Calculated properties

[r2SCAN] Fe2Mn2NiSe5 (C2, No. 5): atomic volume = 22.8 Å3/atom
[r2SCAN] Hf2Mn3Si (P63/mmc, No. 194): atomic volume = 15.1 Å3/atom
[PBE] ordered YPtSb0.5As0.5 (P-4m2, No. 115): atomic volume = 23.2 Å3/atom
[r2SCAN] CoFe3O6 (R-3, No. 148): atomic volume = 9.6 Å3/atom
[r2SCAN+rVV10] LiAuSe (Cmme), no spin: atomic volume = 21.2 Å3/atom
[r2SCAN] NNaO3 (Ccc2, No. 37): atomic volume = 19.2 Å3/atom [observed: NNaO3 (R-3c): volume 12.28 Å³/atom (diffraction)]
[PBE] chalcopyrite MgSiAs2 (I-42d): atomic volume = 24.0 Å3/atom
[r2SCAN] PdTl2 (I4/mcm, No. 140): atomic volume = 22.5 Å3/atom [observed: volume 21.58 Å³/atom (diffraction)]
[r2SCAN] FeIr4Mn (P4/mmm, No. 123): atomic volume = 13.7 Å3/atom
[HSE06] AsCsSZr (R3m, No. 160): atomic volume = 27.4 Å3/atom
[r2SCAN+rVV10] CuFePt2 (P4/mmm, No. 123): atomic volume = 13.5 Å3/atom
[PBE] Ge3IrU (I4mm, No. 107): atomic volume = 19.3 Å3/atom
[PBE] BCs3O3 (P-1, No. 2), NM calculation: atomic volume = 26.3 Å3/atom
[r2SCAN] Ge6Pt7Y4 (Im-3m, No. 229): atomic volume = 18.1 Å3/atom
[r2SCANh] AlO6SbSr2 (Fm-3m, No. 225): atomic volume = 11.6 Å3/atom
[r2SCAN] Ca2Ir3Zn14 (R-3m, No. 166): atomic volume = 15.9 Å3/atom
[r2SCAN] AuGeLu (P63mc, No. 186): atomic volume = 19.9 Å3/atom [observed: volume 19.68 Å³/atom (diffraction)]
[r2SCAN] Al3B2NiSc3 (P-62m, No. 189): atomic volume = 14.2 Å3/atom
[r2SCAN] Mn2Hg15O3 (C2/m): atomic volume = 21.9 Å3/atom
[PBE] BaNd2NiO5 (Immm, No. 71): atomic volume = 15.1 Å3/atom [observed: volume 14.70 Å³/atom (diffraction)]
[PBE] ordered Zr0.5Ti0.5Co (Fm-3m, No. 225): atomic volume = 14.8 Å3/atom
[r2SCAN] ordered Ba0.5Sr0.5Mn2As2 (P4/mmm, No. 123): atomic volume = 22.6 Å3/atom
[r2SCAN+rVV10] CuI2O2Tl4 (Ibam, No. 72): atomic volume = 28.1 Å3/atom
[r2SCAN+rVV10] Ag2I4Zn (I-4, No. 82): atomic volume = 34.3 Å3/atom